Calculated properties

monoclinic C4H4O2 (P21, no. 4) by HSE06+D3 -> cell length b 7.062 Å, cell length c 7.630 Å, mass density 1.371 g cm⁻³, average nearest-neighbor distance ⟨dNN⟩ 1.124 Å, lattice parameter β (conventional cell) 101.3 deg; vs experiment: a = 3.942, b = 7.11, c = 7.878 Å (single crystal, 298 K, single-crystal X-ray diffraction, on the paper's own axes)
triclinic C16H30Si2 (P-1, no. 2) by r2SCAN+D3(BJ) -> cell length b 8.803 Å, mass density 1.071 g cm⁻³, average nearest-neighbor distance ⟨dNN⟩ 1.151 Å, minimum distance from Si to its nearest neighbors 1.869 Å, longest center-to-vertex distance in the Si coordination polyhedron 1.889 Å; vs experiment: a = 6.363, b = 8.963, c = 9.157 Å (single crystal, 178 K, single-crystal X-ray diffraction, on the paper's own axes)
orthorhombic Mg2Au2Ga (Immm, no. 71) by r2SCAN meta-GGA (remark: doubtful) -> cell length b 5.585 Å
CdH2F4 (Fddd) by HSE06 hybrid DFT (remark: doubtful: two programs disagree under PBEsol) -> cell length b 10.02 Å, cell length c 10.61 Å
orthorhombic FeB (iron monoboride) (Cmcm, no. 63), +1.5% uniaxial strain along [010] by DFT (PBEsol) -> cell length b 7.507 Å, cell length c 2.935 Å, mass density 7.098 g cm⁻³, average nearest-neighbor distance ⟨dNN⟩ 1.960 Å, minimum distance from B to its nearest neighbors 1.815 Å, longest center-to-vertex distance in the B coordination polyhedron 1.815 Å; vs experiment: FeB (Cmcm): a = 2.951, b = 7.564, c = 2.953 Å (powder, X-ray diffraction, on the paper's own axes); unstrained FeB (Pnma): density = 6.75 g/cm³
HgCl2 (Pnma) by HSE06+D3 (remark: doubtful: two programs disagree under rev-vdW-DF2) -> cell length b 6.171 Å; vs experiment: a = 12.776, b = 5.986, c = 4.333 Å (on the paper's own axes)
triclinic AgSb2F12 (silver(II) hexafluoroantimonate) (P-1, no. 2) by r2SCAN+D3(BJ) -> cell length b 5.430 Å, cell length c 8.603 Å, mass density 4.562 g cm⁻³, average nearest-neighbor distance ⟨dNN⟩ 1.912 Å; vs experiment: a = 5.224, b = 5.467, c = 8.779 Å (single crystal, single-crystal X-ray diffraction, on the paper's own axes)
C6H16Cu2N2O12 (P-1), at 0.5 GPa by r2SCAN+D3(BJ) -> cell length b 7.201 Å, mass density 2.202 g cm⁻³, average nearest-neighbor distance ⟨dNN⟩ 1.137 Å, minimum distance from O to its nearest neighbors 0.975 Å, longest center-to-vertex distance in the O coordination polyhedron 1.282 Å, volumetric strain -3.047 %
monoclinic C18H16S2 (P21/c, no. 14), at 3 GPa by r2SCAN+D3(BJ) (remark: doubtful: two programs disagree under rVV10) -> cell length b 7.355 Å, cell length c 7.408 Å
triclinic C34H42N6NiS4 (P-1, no. 2), at 3 GPa by r2SCAN+D3(BJ) (remark: doubtful: two programs disagree under rVV10) -> cell length b 7.999 Å
monoclinic Ag3InGa2Se6 (C2/m, no. 12), +1.5% uniaxial strain along [100] by r2SCAN meta-GGA (remark: doubtful: the cells may differ in a second way, such as a distortion that only some of them made, so their differences needn't come from the stated change) -> cell length b 11.43 Å, cell length c 6.902 Å, average nearest-neighbor distance ⟨dNN⟩ 2.634 Å, minimum distance from Ag to its nearest neighbors 2.646 Å, longest center-to-vertex distance in the Ag coordination polyhedron 2.991 Å, average transverse strain -0.253 %
orthorhombic MnZnB (Cmmm, no. 65) by r2SCAN meta-GGA (remark: doubtful) -> cell length b 16.63 Å